Computed values

Within PBEsol, GaAl6BN8 [P3m1] is found to have a theoretical E_g of 3.45 eV. VHfTaTe6 [R3] was studied in PBEsol+DMFT, where its maximum long-time d-shell magnetic moment in the paramagnetic phase equals 2.073 μB and its maximum short-time (τ = 0) d-shell moment equals 2.594 μB. Nb8Rh [Fmmm] was studied in HSE06, where its average volume per atom equals 17.2 Å³ per atom. WCo3Si5 [I-4m2] was studied in PET-OMat-S (machine-learned potential), where its lowest zone-center optical phonon frequency (negative if imaginary) equals 119.5 cm⁻¹. Na6Fe2O5 [Cm] was studied in PBEsol, where its theoretical E_g equals 1.07 eV. Within SevenNet-l3i5 (machine-learned potential), Fe5B2Pb [I4/mcm] is found to have an elastic stiffness c44 of 28.54 GPa, a VRH Poisson's ratio of 0.346, a longitudinal sound speed in the polycrystalline material of 3.941 km s⁻¹, a v_t (polycrystal) of 1.913 km s⁻¹ and an elastic Debye temperature θ_D of 274.8 K. SiSn [P63mc] was studied in r²SCAN, where its formation energy per atom equals 0.16 eV atom⁻¹. NbMoCdC [P-3m1] was studied in MS0, where its density of electronic states g(E) within roughly 0.2 eV on either side of the Fermi level equals 0.558 states/eV per atom. Within HSE06, PbHg3S2Se2 [Fmm2] is found to have a formation energy per atom of -0.27 eV atom⁻¹. Within optPBE-vdW, Mg4Zr4Pd7Pt [Cm] (remark: doubtful: it includes the strain energy of another functional's geometry) is found to have a formation energy per atom of -0.71 eV atom⁻¹. Cs2ZnSi [Cmcm] was studied in PBEsol, where its orientationally averaged effective hole mass (harmonic average) equals 0.462 m₀, its Hill-averaged shear modulus G_H equals 4.34 GPa, its Young's modulus E in the Hill approximation equals 11.87 GPa, its VRH Poisson's ratio equals 0.367 and its longitudinal sound speed in the polycrystalline material equals 2.234 km s⁻¹. Within r2SCAN+rVV10, TaMo2C2 [R-3m] is found to have an average volume per atom of 11.9 Å³ per atom. TaNb2Se6H3 [Cc] was studied in r2SCAN+rVV10 (remark: doubtful: it includes the strain energy of another functional's geometry), where its total energy minus that of the Cm configuration in which 67% of pairs are unlike equals -0.057 meV/atom. Within r²SCAN, ordered Sr0.25Ca0.75Ni [P3m1] is found to have an elastic stiffness c13 of 11.48 GPa, an elastic stiffness c33 of 42.72 GPa, an elastic stiffness c44 of 6.07 GPa, a largest local magnetic moment (spin contribution) of 0.208 μB, a VRH Poisson's ratio of 0.302 and a longitudinal sound speed in the polycrystalline material of 3.763 km s⁻¹. Within r²SCAN, ordered W0.25Mo0.75N [C2/m] (uniaxially strained by -2% along [001]) is found to have a maximum first-shell bond length around nitrogen of 2.200 Å and a mean transverse normal strain of 0.489 %. TaPCl [Cm] (-1% biaxial strain in the (001) plane) was studied in vdW-DF-C09, where its density of electronic states g(E) within roughly 0.2 eV on either side of the Fermi level equals 0.393 states/eV per atom, its E_strain equals 1.802 meV/atom and its mean biaxial stress (tension positive) equals -1.428 GPa. GeSi6C [Amm2] (uniaxially strained by -1.5% along [001]) was studied in PET-MAD-S 1.6 (machine-learned potential), where its average volume per atom equals 17.5 Å³ per atom. Ta2W3Pb [Cmmm] was studied in BEEF-vdW, where its average volume per atom equals 17.9 Å³ per atom. Within r²SCAN, Mg2Pd5Ag3Au2 [Cm] is found to have an a of 12.00 Å, a b of 4.052 Å, a lattice parameter c of 8.892 Å, a crystallographic density D_x of 11.15 g cm⁻³, an average nearest-neighbor distance ⟨d_NN⟩ of 2.783 Å and a β angle of the conventional unit cell of 116.6 °. Co3CuInSb [P3m1] was studied in r²SCAN, where its density of electronic states g(E) within roughly 0.2 eV on either side of the Fermi level equals 0.615 states/eV per atom, its spin polarisation of the electronic states near the Fermi level equals -42.73 % and its largest local magnetic moment (spin contribution) equals 1.285 μB. Within rSCAN, LaFCl2 [R3m] is found to have an orientationally averaged effective hole mass (harmonic average) of 1.323 m₀. CO [Fm-3m] was studied in LDA, where its K_0 equals 205 GPa. Measurements on CO (P63/mmc) find a bulk modulus of 1.338 GPa (single crystal, 67.6 K, adiabatic). Sc2Ni2Ge3 [Cmcm] ((001) plane strained biaxially by -1.5%, remaining dimensions unchanged) was studied in HSE06, where its theoretical E_g equals 0.00 eV. AuZn5Ga4 [R-3m] was studied in SOGGA, where its density of electronic states g(E) within roughly 0.2 eV on either side of the Fermi level equals 0.300 states/eV per atom.